DFT results

Formula; Symmetry; Theory; Remark; Result; measured
MgCu2-type BaRh₂; -; r²SCAN; -; "largest local moment 0.28 μ_B; μ_0M_s 0.10 T; abs(P(E_F)) 34 %; energy of the lowest non-ferromagnetic order relative to the ferromagnetic state 9 meV per magnetic atom"; -
EuF₆KSn; P-6; r2SCAN+rVV10; the magnetic order is undecided; "largest local moment 6.04 μ_B; μ_0M_s 0.55 T; abs(P(E_F)) 92 %; energy of the lowest non-ferromagnetic order relative to the ferromagnetic state 2 meV per magnetic atom"; -
FeGaLi₂Te₄; P-4m2; r2SCAN+rVV10; -; "largest local moment 3.45 μ_B; μ_0M_s 0.00 T; energy of the lowest non-ferromagnetic order relative to the ferromagnetic state -385 meV per magnetic atom"; -
MnSb2O4; P42/mbc; r²SCAN; -; "largest local moment 4.14 μ_B; μ_0M_s 0.00 T; energy of the lowest non-ferromagnetic order relative to the ferromagnetic state -39 meV per magnetic atom"; ordered moment 4.52 μB (for Mn, neutron powder diffraction)
1T-lithium titanium disulfide; P-3m1; r2SCAN+rVV10; the magnetic order is undecided; "largest local moment 0.62 μ_B; μ_0M_s 0.15 T; energy of the lowest non-ferromagnetic order relative to the ferromagnetic state 2 meV per magnetic atom"; -
F₅Zn₂; Immm; r2SCAN+rVV10; the magnetic order is undecided; "largest local moment 0.13 μ_B; μ_0M_s 0.08 T; abs(P(E_F)) 21 %; energy of the lowest non-ferromagnetic order relative to the ferromagnetic state 3 meV per magnetic atom"; -
Ag₃AsGe₂Yb₃; P-62m; r²SCAN; -; "largest local moment 0.36 μ_B; μ_0M_s 0.08 T; abs(P(E_F)) 76 %; energy of the lowest non-ferromagnetic order relative to the ferromagnetic state 4 meV per magnetic atom"; -
Ta₂TiW; Fm-3m; r2SCAN+rVV10; the magnetic order is undecided; "largest local moment 0.65 μ_B; μ_0M_s 0.00 T; abs(P(E_F)) 0.0 %; energy of the lowest non-ferromagnetic order relative to the ferromagnetic state -2.6 meV per magnetic atom"; -
Li2AgUO4; I4/mmm; r2SCAN+U; -; "largest local moment 0.83 μ_B; μ_0M_s 0.00 T; energy of the lowest non-ferromagnetic order relative to the ferromagnetic state -2.4 meV per magnetic atom"; -
CeCoSi2; Cmcm; r²SCAN; the magnetic order is undecided; "largest local moment 0.35 μ_B; μ_0M_s 0.00 T; abs(P(E_F)) 0.0 %; energy of the lowest non-ferromagnetic order relative to the ferromagnetic state -2 meV per magnetic atom"; -
GdH₄Hf; P4/mmm; r²SCAN; -; "largest local moment 6.89 μ_B; μ_0M_s 1.36 T; abs(P(E_F)) 22 %; energy of the lowest non-ferromagnetic order relative to the ferromagnetic state 8 meV per magnetic atom"; -
Ba2PtZnP2; P-6m2; r²SCAN; -; "largest local moment 0.03 μ_B; μ_0M_s 0.03 T; abs(P(E_F)) 29 %"; -
Al₂Ir₂LaOs; Cmmm; r²SCAN; the magnetic order is undecided; "largest local moment 0.32 μ_B; μ_0M_s 0.00 T; abs(P(E_F)) 0.0 %; energy of the lowest non-ferromagnetic order relative to the ferromagnetic state -3 meV per magnetic atom"; -
NaO₃Re; Pm-3m; r2SCAN+rVV10; the magnetic order is undecided; "largest local moment 0.16 μ_B; μ_0M_s 0.00 T; abs(P(E_F)) 0.0 %; energy of the lowest non-ferromagnetic order relative to the ferromagnetic state 0.0 meV per magnetic atom"; -
HgCr₂O₄ (mercury chromite); Fd-3m; HSE; -; "largest local moment 2.50 μ_B; μ_0M_s 0.86 T; energy of the lowest non-ferromagnetic order relative to the ferromagnetic state 0.0 meV per magnetic atom"; ordered moment 1.74 μB (for Cr, assuming a single magnetic phase, at a low temperature, by neutron diffraction, on a polycrystal)
B₂Co₂GdRh; Cmmm; r²SCAN; -; "largest local moment 7.04 μ_B; μ_0M_s 0.00 T; abs(P(E_F)) 0.0 %; energy of the lowest non-ferromagnetic order relative to the ferromagnetic state -24.5 meV per magnetic atom"; -
Mn₂NO; P4/mmm; r²SCAN; -; "largest local moment 3.92 μ_B; μ_0M_s 0.00 T; abs(P(E_F)) 0.0 %; energy of the lowest non-ferromagnetic order relative to the ferromagnetic state -98 meV per magnetic atom"; -
Cu₂Li₃O₆Sb; C2/m; r²SCAN; -; "largest local moment 0.66 μ_B; μ_0M_s 0.00 T; energy of the lowest non-ferromagnetic order relative to the ferromagnetic state -9 meV per magnetic atom"; -
Ba2EuS7; C2; r²SCAN; the magnetic order is undecided; "largest local moment 6.77 μ_B; μ_0M_s 0.31 T; abs(P(E_F)) 91 %; energy of the lowest non-ferromagnetic order relative to the ferromagnetic state 2 meV per magnetic atom"; -
CoF₄Li; Cmmm; r2SCAN+U; -; "largest local moment 3.10 μ_B; μ_0M_s 0.00 T; energy of the lowest non-ferromagnetic order relative to the ferromagnetic state -3 meV per magnetic atom"; CoF4Li (P21/c): ordered moment 3.62 μB (for Co, 2 K, neutron powder diffraction)
Cr₂FeSe₄; C2/m; r²SCAN; the magnetic order is undecided; "largest local moment 3.40 μ_B; μ_0M_s 0.00 T; energy of the lowest non-ferromagnetic order relative to the ferromagnetic state -25 meV per magnetic atom"; ordered moment 3.4 μB (monoclinic, for Fe, neutron diffraction)
La₃Sb₂Zr; P-4m2; r²SCAN; -; "largest local moment 0.17 μ_B; μ_0M_s 0.05 T; abs(P(E_F)) 2 %; energy of the lowest non-ferromagnetic order relative to the ferromagnetic state 11 meV per magnetic atom"; -
BaTi4S8; R-3m; r²SCAN; the magnetic order is undecided; "largest local moment 0.24 μ_B; μ_0M_s 0.02 T; abs(P(E_F)) 3 %; energy of the lowest non-ferromagnetic order relative to the ferromagnetic state 0.0 meV per magnetic atom"; -
BaNiS₂; P4/nmm; r2SCAN+rVV10; -; "largest local moment 1.01 μ_B; μ_0M_s 0.00 T; abs(P(E_F)) 0.0 %; energy of the lowest non-ferromagnetic order relative to the ferromagnetic state -52 meV per magnetic atom"; -
MnCl3; R-3c; r2SCAN+rVV10; -; "largest local moment 4.01 μ_B; μ_0M_s 0.55 T; energy of the lowest non-ferromagnetic order relative to the ferromagnetic state 31 meV per magnetic atom"; -
MnNi₂O₄; Cmmm; HSE; -; "largest local moment 2.64 μ_B; μ_0M_s 0.49 T; energy of the lowest non-ferromagnetic order relative to the ferromagnetic state -67 meV per magnetic atom"; -
Fe₂Nb; Fd-3m; r²SCAN; -; "largest local moment 2.50 μ_B; μ_0M_s 1.26 T; abs(P(E_F)) 47 %; energy of the lowest non-ferromagnetic order relative to the ferromagnetic state 18.3 meV per magnetic atom"; -
calcite-type ferric borate; R-3c; r²SCAN; -; "largest local moment 3.94 μ_B; μ_0M_s 0.00 T; energy of the lowest non-ferromagnetic order relative to the ferromagnetic state -165 meV per magnetic atom"; ordered moment 4.7 μB (for Fe, at 77 K), saturation magnetisation 0.0115 T (300 K)
Au₂Cs₉; R-3; r²SCAN; -; "largest local moment 0.04 μ_B; μ_0M_s 0.00 T; abs(P(E_F)) 0.0 %"; -
BaCo2P2; I4/mmm; r2SCAN+rVV10; the magnetic order is undecided; "largest local moment 0.53 μ_B; μ_0M_s 0.13 T; abs(P(E_F)) 40 %; energy of the lowest non-ferromagnetic order relative to the ferromagnetic state 1 meV per magnetic atom"; -
BrCl₂Zr; Cmcm; r2SCAN+D4; -; "largest local moment 0.14 μ_B; μ_0M_s 0.00 T; energy of the lowest non-ferromagnetic order relative to the ferromagnetic state -10 meV per magnetic atom"; -
Ni₄Ta; I4/m; r²SCAN; -; "largest local moment 0.09 μ_B; μ_0M_s 0.07 T; abs(P(E_F)) 23 %; energy of the lowest non-ferromagnetic order relative to the ferromagnetic state 0.0 meV per magnetic atom"; -